Calculated properties

compound, symmetry, system, theory, remark, result, lab value
Sn2ZrTiO6, P4/mmm, at 4 GPa, DFT (LDA), -, calculated bandgap 1.1 eV, -
MnFeNi6, P4/mmm, -1.6% biaxial strain in the (001) plane, MEAM (force field), -, atomic volume 11 Å³ per atom, -
W2S3Se, P3m1, "+3% uniaxial strain along [11-20], other dimensions held", GFN1-xTB (tight binding), -, calculated bandgap 1.2 eV, -
La2PbHfO6, R-3, -, SevenNet-l3i5 (machine-learned potential), -, atomic volume 17 Å³ per atom, -
Se, P3121, -2% biaxial strain in the (0001) plane, PBE+D3(BJ), -, atomic volume 24 Å³ per atom, unstrained Se (P3221): volume = 27.10 Å³/atom (diffraction)
CdPb3Te4, Pm-3m, -, DFT-PBE, "doubtful: the k-mesh, or the interpolation on it, may be too coarse", DOS within ~0.2 eV of E_F 0.083 states/eV per atom, -
ordered W0.5Mo0.5O3, Cmmm, -, PW91, doubtful: it includes the strain energy of another functional's geometry, formation energy -2.0 eV per atom, -
anti-Ruddlesden-Popper Ca4P2O, -, on the lattice of Ca4As2O, DFT-PBEsol, -, calculated bandgap 1.3 eV, -
rutile MnF2, P42/mnm, -, DFT-r2SCAN, -, transverse sound velocity v_t of the polycrystalline aggregate 2.716 km/s; Θ_D (elastic) 387.2 K, "transverse speed of sound = 2.76 km/s (rutile, polycrystal), Debye temperature = 397.6 K (rutile, 298 K, from elastic constants, from Hill average sound velocities at room temperature, resonance)"
PtCu2Al, R3m, -, PET-OMat-S (machine-learned potential), -, atomic volume 13 Å³ per atom, -
orthorhombic Ba2LaCu3O7, -, -, DFT (LDA), doubtful, DOS within ~0.4 eV of E_F 0.352 states/eV per atom, -
SbFeO3, R3m, -1.5% uniaxial strain along [0001], DFT-PBE, -, atomic volume 13 Å³ per atom, -
CsAgMoS4, F-43m, -, DFT-PBEsol, -, electron effective mass 1.35 m₀, -
InAlTe3, Cm, -, optB88-vdW, -, calculated bandgap 0.0 eV, -
SrHgF3, R3c, -, DFT-PBEsol, -, formation energy -2.5 eV per atom, -
Au3Sb, Pmmn, -, DFT-PBEsol, -, atomic volume 19 Å³ per atom, -
Ge2Sc2Te5, P3m1, -, SCAN, -, DOS within ~0.4 eV of E_F 0.188 states/eV per atom, -
AuCu3Sn4, Pmma, -, PET-MAD-S 1.6 (machine-learned potential), -, formation energy 0.0 eV per atom, -
Fe6Al2C, P4/mmm, -, MACE-MPA-0 (machine-learned potential), -, C44 138.1 GPa; Poisson's ratio (Voigt–Reuss–Hill average) 0.299; aggregate compressional wave velocity V_P 6.938 km/s; transverse sound velocity v_t of the polycrystalline aggregate 3.713 km/s; Θ_D (elastic) 555.4 K, -
SbCrNbO6, P321, -, PBE+U, -, maximum local spin moment 3.710 μ_B, -
Ga4B3P7, Cm, -, GLLB-SC, -, calculated minimum direct band gap 1.255 eV, -
ordered Hg0.5Zn0.5O, P3m1, -, MACE-MPA-0 (machine-learned potential), -, minimum optical phonon frequency ω_min at the Γ point (imaginary modes negative) 34.64 cm-1, -
ordered AlAs0.75Sb0.25, P3m1, -, DFT-PBEsol, -, C13 33.61 GPa; C33 136.6 GPa; C44 27.70 GPa; Poisson's ratio (Voigt–Reuss–Hill average) 0.277; calculated Vickers hardness (empirical relation) 5.227 GPa; aggregate compressional wave velocity V_P 5.391 km/s, -
ordered W0.75Mo0.25O3, Pmmm, +1% uniaxial strain along [100], DFT-PBE, -, atomic volume 14 Å³ per atom, -